Calculated properties

optB88-vdW run on Sr2GaAl2Ge (Pmm2) finished: density of states N(E) averaged over approximately EF ± 0.4 eV = 0.370 states/eV per atom
optB86b-vdW run on ZrTaC₂ (#166), neutral Zr_Ta, 28-atom cell, from the pure elements (remark: doubtful: it includes the strain energy of another functional's geometry) finished: ΔEf = -0.46 eV
GGA-PBEsol run on Mg₆AsP₂Br₃ (#155) finished: bulk modulus K = 45 GPa
PET-OMAD-S (machine-learned potential) run on TiTaAl₆ (#65), neutral Va_Ta, 32-atom cell, from the pure elements finished: ΔEf = 2.05 eV
optB88-vdW run on WMoReS₆ (#8), 2D form, 1 layer (remark: doubtful: it includes the strain energy of another functional's geometry) finished: enthalpy of formation = -0.77 eV atom⁻¹
r2SCAN+rVV10 run on HfTaTe₄ (#10) finished: density of states N(E) averaged over approximately EF ± 0.2 eV = 0.454 states/eV per atom
GGA-PBE run on monoclinic zirconia(0 0 1), 5.3 Å film finished: IP = 7.04 eV
GGA-PBE run on CoCuAl3 (P3m1), Ni substituting for Cu, 1 in 6 (remark: doubtful: it includes the strain energy of another functional's geometry) finished: ΔE_sub = -0.68 eV
PBE+D3(BJ) run on Sn2S3Se (Cm), sheet, 2 layers finished: calculated bandgap = 1.01 eV
HSEsol run on ordered Mg₀.₅Zn₀.₅Te(112̄0) (#160), 6.6 Å film finished: electron affinity = 3.47 eV
GGA-PBE run on LiAg (#141) finished: density ρ = 5.798 g/cm³, mean distance to the closest neighbouring atom = 2.807 Å, unit-cell parameter a = 3.970 Å, cell length c = 8.345 Å, average distance d_avg from Li to the 12 nearest atoms = 2.855 Å, average distance d_avg from Ag to the 12 nearest atoms = 2.855 Å; vs experiment: a = 3.961, c = 8.283 Å (powder diffraction); LiAg (CsCl type, Pm-3m): density 5.99 g/cm³
GGA-PBEsol run on PdAuSn₂(112̄0) (#164), 8.3 Å film finished: work function = 4.55 eV
ADP (force field) run on α-chromium(1 1 1), 11.4 Å film finished: γ_surf = 2.46 J/m²; vs experiment: Cr (bcc, Im-3m): mean surface energy 2.2 J/m²
LDA run on La₂Si₃O₉ (#176), neutral Va_La, 28-atom cell finished: total spin magnetic moment of the cell = 3 μ_B, largest local magnetic moment (spin contribution) = 0.345 μ_B
GGA-PBEsol run on ordered In₀.₇₅Ga₀.₂₅N (#156), neutral In_Ga, 32-atom cell, from the pure elements finished: ΔEf = 0.72 eV
MACE-MPA-0 (machine-learned potential) run on lead iron tantalate (#225) (remark: not the ground state) finished: volume = 13.3 Å^3/atom
PET-OMat-S+D3(BJ) (machine-learned potential) run on ordered Sb₂S₁.₅Te₁.₅ (#8) (remark: without LO-TO splitting) finished: maximum zone-center phonon frequency (no LO-TO splitting) = 235 cm^-1
r2SCAN+SOC run on ordered Hf₀.₅Ti₀.₅B(1 0 0) (#31), 9.4 Å film finished: work function = 3.70 eV
PET-OMat-S (machine-learned potential) run on HfSeTe (P3m1) (remark: doubtful: it includes the strain energy of another functional's geometry) finished: enthalpy of formation = -1.06 eV atom⁻¹
RPBE run on Li₃InGa(112̄0) (#160), 6.9 Å film (remark: doubtful) finished: density of states N(E) averaged over approximately EF ± 0.2 eV = 0.486 states/eV per atom
r²SCAN run on YNi2B2C (Fmmm) finished: unit-cell parameter a = 4.976 Å, length of lattice vector b = 4.979 Å, cell length c = 10.40 Å, density ρ = 6.185 g/cm³, mean distance to the closest neighbouring atom = 1.854 Å, average distance d_avg from Y to the 4 nearest atoms = 2.489 Å
GGA-PBEsol run on Al2CTe (R3m), neutral C vacancy, 28-atom cell (remark: doubtful: the moment doesn't fit the electron count, so bands are partly filled on this k-mesh) finished: calculated E_gap (HOMO-LUMO) = 0.000 eV
r²SCAN run on Zr₃WTiC₅ (#160), neutral Va_C (site 5 of 5), 30-atom cell (remark: doubtful: the cells may differ in a second way, such as a distortion that only some of them made, so their differences needn't come from the stated change) finished: density of states N(E) averaged over approximately EF ± 0.4 eV = 0.185 states/eV per atom
r²SCAN run on calcite calcium carbonate finished: unit-cell parameter a = 5.003 Å, cell length c = 16.97 Å; vs experiment: a = 4.99, c = 17.1 Å (calcite)